{"formula": "L12 Zr₃Al", "xc": "r2SCAN+rVV10", "atomic volume [Å^3/atom]": 20.8, "measured": "volume = 21.18 Å³/atom (diffraction)"}
{"formula": "Na₂Ca₃Pd₈Pb₃", "sg": "Pm-3m, No. 221", "xc": "r2SCAN+rVV10", "formation energy per atom [eV per atom]": -0.43}
{"formula": "BaErCu3Zn", "sg": "P3m1", "case": "face: (0 0 1)", "xc": "a learned potential, on slabs that it relaxed and DFT didn't", "⟨γ⟩_Wulff (MLIP-relaxed slabs, not DFT-relaxed) [J/m²]": 1.01, "surface area share of the dominant form in the equilibrium morphology (slabs relaxed by ML potential, not DFT) [%]": 22, "flatness of the Wulff construction from slabs optimized with a machine-learned interatomic potential and not with DFT": 1.22, "elongation of the Wulff construction from slabs optimized with a machine learning interatomic potential but not with DFT": 1, "Wulff shape sphericity (MLIP-relaxed slabs, no DFT relaxation)": 0.96, "Wulff area fraction of {001} from slabs relaxed with a machine-learned potential and not with DFT [%]": 14}
{"formula": "LaRhCuSn₂", "sg": "P4/nmm, No. 129", "xc": "DFT (r2SCAN)", "atomic volume [Å^3/atom]": 21.8}
{"formula": "ordered Mg₀.₂₅Cd₀.₇₅Te", "sg": "P-43m, No. 215", "xc": "r2SCAN+rVV10", "atomic volume [Å^3/atom]": 34.2}
{"formula": "K₂TiTeO₆", "sg": "Fm-3m, No. 225", "xc": "r2SCAN+rVV10", "crystallographic density D_x [g/cm³]": 4.91, "decomposition energy (negative if stable) [meV/atom]": -20, "E_coh per atom [eV per atom]": 4.81}
{"formula": "CaPdH₂", "sg": "P4/mmm, No. 123", "xc": "r2SCAN+rVV10", "crystallographic density D_x [g/cm³]": 5.21, "decomposition energy (negative if stable) [meV/atom]": 16, "E_coh per atom [eV per atom]": 3.45, "electronic density of states at the Fermi level N(E_F) [per eV per atom]": 0.25}
{"formula": "Ag₂WTe₄", "sg": "I-42m, No. 121", "xc": "hybrid DFT (HSE06)", "calculated minimum direct band gap [eV]": 1.22}
{"formula": "W₄TcP₅", "sg": "P-6m2, No. 187", "case": "(10-13)-oriented surface", "xc": "RPBE", "remark": "on the WP side of (10−13), nearest to W", "RPBE energy barrier for dissociative chemisorption of N₂(g) [eV]": 0.70, "RPBE activation energy for N₂* dissociation [eV]": 1.71, "transition-state energy E_TS for dissociative adsorption of N₂ with the RPBE functional [eV]": 0.70, "dissociative chemisorption energy of N₂ with fragments on neighbouring sites at the RPBE level [eV]": -0.05}
{"formula": "Pt₃Ge/Ru(0001) slab strained by −1.5% and held at 250 °C", "xc": "VASP (RPBE)", "lowest second-layer exchange energy [eV]": 0.94, "stretching frequency ν(M–CO) at the on-top site [cm⁻¹]": 451, "atop CO C-O stretch [cm⁻¹]": 2076, "adsorbate desorption temperature [K]": 228, "coverage of CO [ML]": 0.00}
{"formula": "In2Mo3O12", "sg": "Pbcn", "xc": "DFT (r2SCAN)", "crystallographic density D_x [g/cm³]": 3.74, "decomposition energy (negative if stable) [meV/atom]": -38, "E_coh per atom [eV per atom]": 5.32}
{"formula": "ScNi₂SiC", "sg": "Cmcm, No. 63", "xc": "DFT (r2SCAN)", "maximum magnetic moment on an individual atom [μB]": 0.09, "magnetic polarization J [T]": 0.06, "magnitude of the spin polarization at the Fermi level [%]": 1, "min(E_non-FM) − E_FM [meV per magnetic atom]": 1}
{"formula": "HfAs", "sg": "P-6m2", "xc": "r2SCAN+rVV10", "maximum magnetic moment on an individual atom [μB]": 0.31, "magnetic polarization J [T]": 0.22, "magnitude of the spin polarization at the Fermi level [%]": 1, "min(E_non-FM) − E_FM [meV per magnetic atom]": 54}
{"formula": "Li₂GeF₆", "sg": "P-31m, No. 162", "xc": "hybrid DFT (HSE06)", "calculated E_g [eV]": 9.00}
{"formula": "Cs₂LiAlCl₆", "sg": "P-3m1, No. 164", "xc": "r2SCAN+rVV10", "total magnetic moment per atom [μB/atom]": 0.00}
{"formula": "Li₂ZnSb", "sg": "Fm-3m, No. 225", "xc": "DFT (r2SCAN)", "formation energy per atom [eV per atom]": -0.38}